{"formula": "Te₃Zr₄", "sg": "C2/m", "xc": "r²SCAN", "computed energy gap [eV]": 0.00}
{"formula": "La₂O₇Ti₂", "sg": "Cmc2₁", "xc": "HSE", "computed energy gap [eV]": 4.44, "measured": "La2O7Ti2 (monoclinic perovskite, P21): band gap = 3.8 eV"}
{"formula": "I₂InLi", "sg": "I4₁/amd", "xc": "HSE", "computed energy gap [eV]": 2.14}
{"formula": "AlCdF₆Li", "sg": "P3̄1c", "xc": "HSE", "computed energy gap [eV]": 7.50}
{"formula": "F₆ThTl₂", "sg": "P6̄2m", "xc": "r²SCAN", "computed energy gap [eV]": 4.17}
{"formula": "Ca₂Sb₂Sr", "sg": "Pnma", "xc": "HSE", "computed energy gap [eV]": 1.27}
{"formula": "F₆PtZn", "sg": "R3̄", "xc": "DD-r2SCANH with spin-orbit coupling", "computed energy gap [eV]": 6.37}
{"formula": "O₄WZn", "sg": "P2/c", "xc": "HSE", "computed energy gap [eV]": 4.40}
{"formula": "AlHO₂", "sg": "Cmc2₁", "xc": "HSE", "computed energy gap [eV]": 7.24}
{"formula": "GeO₆Rb₂Te", "sg": "P3̄1c", "xc": "HSE", "computed energy gap [eV]": 4.56}
{"formula": "O₃Rb₂Sn₂", "sg": "Pmn2₁", "xc": "HSE", "computed energy gap [eV]": 3.34}
{"formula": "BiCl₃", "sg": "P3̄", "xc": "an optimally tuned hybrid with spin-orbit coupling", "computed energy gap [eV]": 4.56}
{"formula": "Ca₂N₂Zn", "sg": "I4/mmm", "xc": "HSE", "computed energy gap [eV]": 1.62, "measured": "optical gap = 1.6 eV (roughly, an indirect gap, at 300 K, by diffuse reflectance, on a polycrystal)"}
{"formula": "Ge₂La₂Os", "sg": "Cmcm", "xc": "r2SCAN+rVV10", "computed energy gap [eV]": 0.00}
{"formula": "chalcopyrite CuGaS₂", "sg": "I4̄2d", "xc": "r²SCAN", "computed energy gap [eV]": 1.25, "measured": "band gap = 2.33 eV"}
{"formula": "BaH₆MgRa", "sg": "P3m1", "xc": "r²SCAN", "computed energy gap [eV]": 3.46}